Within DFT-PBE, the (100) surface of SnGe3 (Pmn21, orthorhombic) (6.3 Å thick hydrogen-passivated film) is found to have an electron affinity of 3.28 eV.
A two-dimensional crystal of Al6TeS2Se3 was studied in HSE06+D3(BJ) (remark: doubtful), where its electron affinity equals 3.61 eV.
Within DFT-PBEsol, the (100) surface of InScO3 (C2/m, monoclinic) (thickness t = 5.8 Å) is found to have an electron affinity of 4.01 eV.
Within DFT-r2SCAN, the (100) surface of YCrO3 (Pnma) (5.6 Å film) (remark: not the ground state) is found to have an electron affinity of 3.28 eV.
Within DFT-PBEsol, the (110) surface of Si (11.5 Å thick hydrogen-passivated film) is found to have an electron affinity of 3.79 eV.
Within LAK, the (110) surface of zinc-blende SiGe (15.7 Å thick hydrogen-passivated film) is found to have an electron affinity of 3.24 eV.
The (110) surface of sphalerite (ZnS) (thickness t = 9.5 Å) was studied in DFT-PBEsol, where its electron affinity equals 3.62 eV. Experimentally, it has an electron affinity of 3.8 eV ((110) face, photoemission ionisation energy minus band gap).
The (001) surface of GaCsS2-mC16 (C2/c, monoclinic) (thickness t = 8.3 Å) was studied in HSE06@PBE, where its electron affinity equals 2.39 eV.
The (11-20) surface of La2WO6 (R-3) (6.4 Å film) was studied in HSE06@PBE, where its electron affinity equals 2.00 eV.
A (11-20) surface slab of AlGaN2 (thickness t ≈ 8 Å) was studied in HSE06@PBE, where its electron affinity equals 3.16 eV.
A (11-20) surface slab of InBP2 (roughly 7 angstroms thick, using the ordered phase's crystallographic axes, outermost phosphorus atoms replaced by antimony) was studied in DFT (LDA), where its electron affinity equals 4.53 eV.
Within HSE06@PBE, the (11-20) surface of Zn2SeTe (P3m1, trigonal) (thickness t = 4.2 Å) is found to have an electron affinity of 2.91 eV.